{"compound": "cesium rubidium selenide CsRbSe₂", "space_group": "P6̄2m, hexagonal", "method": "HSE06", "calculated band gap [eV]": 2.0}
{"compound": "BaIrSb2", "space_group": "Cmcm", "system": "(131) surface", "method": "r²SCAN+rVV10", "work function [eV]": 3.8}
{"compound": "hafnium tantalum nitride HfTaN₂", "space_group": "Pbcm, orthorhombic", "method": "r²SCAN", "density [g/cm³]": 14.53, "energy above competing phases [meV/atom]": 102, "cohesive energy [eV/atom]": 7.51, "states at Fermi level [per eV per atom]": 0.28}
{"compound": "Al₇As₃P₂S₃", "space_group": "Pmc2₁, orthorhombic", "method": "r²SCAN+rVV10", "magnetic moment [μB/atom]": 0.0}
{"compound": "calcium titanium oxide CaTi₈O₆", "space_group": "P2/m, monoclinic", "method": "r²SCAN", "magnetic moment [μB/atom]": 0.0}
{"compound": "barium iridium oxide Ba₃IrO₆", "space_group": "P2₁/c, monoclinic", "method": "HSE06", "calculated least direct gap [eV]": 2.07}
{"compound": "SrSi₄O₉", "space_group": "P321, trigonal", "method": "r²SCAN", "bulk modulus [GPa]": 120}
{"compound": "barium beryllium oxide BaBeO₂", "space_group": "Cmce, orthorhombic", "method": "HSEsol", "calculated least direct gap [eV]": 5.69, "calculated band gap with spin-orbit coupling [eV]": 5.54, "density [g/cm³]": 5.89}
{"compound": "Co₂TcO₄(OH)₃", "space_group": "P3̄, trigonal", "method": "r²SCAN+U+rVV10", "calculated least direct gap [eV]": 1.72}
{"compound": "europium indium chloride EuInCl₃", "space_group": "Cmcm, orthorhombic", "method": "r²SCAN+rVV10", "remark": "the magnetic order is undecided", "largest atomic moment [μB]": 6.84, "magnetisation [T]": 0.55, "lead of parallel spins over the best other order [meV per magnetic atom]": 0.0}
{"compound": "Na3Li3Nb2F12", "space_group": "Ia-3d", "method": "r²SCAN", "remark": "the magnetic order is undecided", "magnetic moment [μB/atom]": 0.0}
{"compound": "niobium vanadium oxide NbVO₅", "space_group": "Pnma, orthorhombic", "method": "r²SCAN", "density [g/cm³]": 3.22, "energy above competing phases [meV/atom]": -35, "cohesive energy [eV/atom]": 6.33}
{"compound": "sodium lithium zinc telluride NaLiZnTe₂", "space_group": "P3m1, trigonal", "method": "r²SCAN", "bulk modulus [GPa]": 28}
{"compound": "TiGe₂₃N₃₂", "space_group": "C2/m, monoclinic", "system": "(221̄) facet", "method": "r²SCAN", "surface energy [J/m2]": 1.9}
{"compound": "Bi2MgTe4", "space_group": "C2/m", "method": "r²SCAN+rVV10", "calculated least direct gap [eV]": 1.25}
{"compound": "Sr₄InAs₃Te", "space_group": "Pbam, orthorhombic", "method": "r²SCAN+rVV10", "magnetic moment [μB/atom]": 0.0}
{"compound": "CdCm₂Se₄", "space_group": "Fd3̄m, cubic", "method": "r²SCAN+rVV10", "calculated band gap [eV]": 0.8}
{"compound": "Ca₃PoO₆", "space_group": "R3̄, rhombohedral", "method": "HSE06", "calculated band gap [eV]": 3.2}
{"compound": "bismuth aluminum oxide BiAlO₄", "space_group": "P4̄2₁m, tetragonal", "method": "HSE06", "calculated least direct gap [eV]": 1.29}
{"compound": "KSc₄As₃Te₂", "space_group": "R3̄m, rhombohedral", "method": "r²SCAN", "volume [Å³/atom]": 25}
{"compound": "aluminum rhodium fluoride Al₄RhF₁₅", "space_group": "R3̄c, rhombohedral", "system": "(112̄0) facet", "method": "r²SCAN", "surface energy [J/m2]": 1.1}
{"compound": "Na₂MoO₄ (sodium molybdate)", "space_group": "P1̄, triclinic", "method": "r²SCAN", "volume [Å³/atom]": 17, "experimental value": "Na2MoO4 (Fd-3m): volume = 13.50 Å³/atom (298 K, diffraction)"}
{"compound": "magnesium nickel oxide Mg₂NiO₃", "space_group": "P6₃/mmc, hexagonal", "method": "r²SCAN+U", "volume [Å³/atom]": 9}
{"compound": "Sr₈CoMn₇Se₈O₄₈", "space_group": "P312, trigonal", "method": "r²SCAN+U", "shear modulus [GPa]": 59, "Young's modulus [GPa]": 152}